Simulation summary

At the HSE06+D3 level, InBi3S6 (R3m, #160) (at 1.5 gigapascals) shows a calculated smallest direct gap of 1.374 eV. At the HSE06 hybrid DFT level, Lu3O4At (P4/mmm, #123) shows a calculated smallest direct gap of 2.758 eV and a median energy of the optical transitions of 8.342 eV. According to GW (G0W0 from PBE), InGaP2 (P3m1) has a calculated smallest direct gap of 1.410 eV. Experiment gives Ga0.5In0.5P (alloy, F-43m) a band gap of 1.9 eV (298 K, direct, random alloy (disordered Ga/In)). At the optPBE-vdW level, Co2ClI5 (Amm2, #38) shows a calculated smallest direct gap of 0.529 eV. According to DFT (PBEsol), Zn4MgO5 (Immm, #71) ((001) plane strained biaxially by +2%, remaining dimensions unchanged) has a calculated smallest direct gap of 1.060 eV. In experiments on Zn0.8Mg0.2O (alloy, Fm-3m), the smallest direct gap is 4.73 eV (film, abstract says band gap). At the HSE06 hybrid DFT level, Y5CsS8 (C2/m, #12) (with the lattice vectors of CsIn5S8) shows a calculated smallest direct gap of 2.954 eV. According to DFT-LDA, Al3Ga4P2As5 (Imm2, #44) has a calculated smallest direct gap of 1.263 eV. According to TPSS, Al2Ga3P4As (R3m, #160) has a calculated smallest direct gap of 1.554 eV. According to evGW0@r²SCAN, Al4AsSb3 (I-42m, #121) has a calculated smallest direct gap of 1.815 eV. At the PBE0 level, delta-GaSe (uniaxial [1-100] strain of +2.4%) shows a calculated smallest direct gap of 2.243 eV. As measured, GaSe (P63mc) has a band gap of 2.3 eV (film, 3 layers, 77 K, scanning tunnelling spectroscopy). According to HSE06+D3, C4H5ClN2O4 (P21/c) (at 1.5 GPa) has a calculated smallest direct gap of 4.817 eV. At the HSE06 hybrid DFT level, VNbCaO6 (Cm, #8) ([010]–[100] shear strain: +4.5%) shows a calculated smallest direct gap of 4.057 eV and a median energy of the optical transitions of 8.124 eV. According to HSE06 hybrid DFT, SnGe5Se12 (C2, #5) (uniaxial [100] strain of -1%) has a calculated smallest direct gap of 2.579 eV. According to HSE06 hybrid DFT, Ga2Al2In3Sb2As5 (Cm, #8) has a calculated smallest direct gap of 0.677 eV. According to HSE06 hybrid DFT, C12H4Br4Se2S4 (P-1, #2) has a calculated smallest direct gap of 0.306 eV. According to HSE06 hybrid DFT, CsNa2TaSe4 (I-42m) (on the lattice of CsNa2VSe4) has a calculated smallest direct gap of 2.938 eV. At the DFT-LDA level, C3Cl3N3 (C2/c, #15) (at 4 gigapascals) shows a calculated smallest direct gap of 3.422 eV. At the RS-DDH level, thoreaulite (SnTa2O6) (at 20 gigapascals) shows a calculated smallest direct gap of 2.399 eV. According to mBJ, Zn2Cd2SeTe3 (P-4m2, #115) has a calculated smallest direct gap of 1.879 eV. According to DD-RSH-CAM, N2O (Pnma, #62) (at 6 gigapascals) has a calculated smallest direct gap of 10.19 eV. At the DD-RSH-CAM level, post-perovskite MgSiO3 (uniaxial [100] strain of -1.2%) shows a calculated smallest direct gap of 9.206 eV. When unstrained MgSiO3 (enstatite, Pbca) is measured, the band gap is 8.8 eV (300 K, normal-incidence specular reflectance). At the HSE06+D3 level, C18H10Cl2O2S2 (P-1, #2) (at 4 gigapascals) shows a calculated smallest direct gap of 1.880 eV. When C18H10Cl2O2S2 (P-1) at ambient pressure is measured, the optical gap is 2.08 eV (295 K, optical spectroscopy). At the mBJ level, SrSn2Se3 (Immm) (-1.2% uniaxial strain along [010]) shows a calculated smallest direct gap of 1.076 eV. According to r²SCANh, chalcopyrite GaAgS2 (I-42d, #122) (ε_biax = +1.6% in the (100) plane) has a calculated smallest direct gap of 2.142 eV. Experimentally, unstrained GaAgS2 (I-42d) has a band gap of 2.6 eV.